According to GGA-PBE, CdGeCS [Pmm2] (remark: without LO-TO splitting) has a highest Γ-point phonon frequency of 661 cm^-1. According to DFT-LDA, B2TaNbO8 [I-4m2] (+1% uniaxial strain along [110]) (remark: doubtful: the result may have an error that comes from the set-up or the analysis) has an electron effective mass of 3.76 mₑ. At the WC level, cubic La₂TiMnO₆ [Fm3̄m] shows a D(E) averaged from about 0.2 eV below to about 0.2 eV above E_F of 0.283 states/eV per atom, a spin polarization near E_F of -93.81 % and a maximum local spin moment of 1.269 μB. According to PBE+D3(BJ), L12 Ag₃Au [Pm3̄m] (remark: doubtful) has a mean carrier speed at the Fermi energy of 10.93 10⁵ m/s. According to HSE06@PBE, MgZnO2 [Cm] (+1.2% uniaxial strain along [010]) has a theoretical smallest valence-to-conduction band gap at the same k-point of 3.649 eV. In experiments on MgZnO2 (alloy, P63mc), the band gap is 4.5 eV (film). At the PET-OMat-S (machine-learned potential) level, monoclinic Pb₃Zn₂S₃Se₂ [Cm] shows a B_0 of 31 GPa. At the GGA-PBEsol level, trigonal TaNbC₂ [P3̄m1] shows a D(E) averaged from about 0.4 eV below to about 0.4 eV above E_F of 0.327 states/eV per atom and an E − E(P3m1 ordering) of 1.740 meV/atom. According to PET-MAD-S 1.6 (machine-learned potential), trigonal NbMo₃C₂N₂ [P3m1] (+2.4% (0001) biaxial strain) has an E(ε) − E(0) of 18.59 meV/atom and a mean in-plane stress (negative in compression) of 11.53 GPa. At the PET-OMat-S (machine-learned potential) level, trigonal ZrSiGe₂ [P3m1] shows a B_0 of 77 GPa. At the GGA-PBE level, Co3BiO8 [R-3m] shows a magnetic moment of 0.2 μB/atom. According to MACE-MPA-0 (machine-learned potential), tetragonal NbZrSi₂O₈ [I4̄m2] (remark: without LO-TO splitting) has a highest Γ-point phonon frequency of 960 cm^-1. According to AM05, α-Fe has a mean atomic volume of 11 Å3/atom. As measured, it has a volume of 11.78 Å³/atom (298 K, diffraction). According to GGA-PBEsol, tetragonal CoNiSi₄ [I4₁/amd] has an a-axis lattice constant of 5.340 Å, a cell parameter along the c axis of 10.63 Å, a D_calc of 5.037 g/cc and a mean nearest-neighbor separation of 2.302 Å. At the GGA-PBEsol level, monoclinic Bi₇Br₃ [C2/m] shows a DOS at the Fermi level of 0.497 states/eV per atom. At the GGA-PBEsol level, monoclinic PtNi₃Si₄ [Pm] shows a D(E) averaged from about 0.2 eV below to about 0.2 eV above E_F of 0.266 states/eV per atom. At the DFT-LDA level, Ge5HfN8 [I-4] (remark: doubtful) shows a m_h* (harmonic average over directions) of 1.047 mₑ.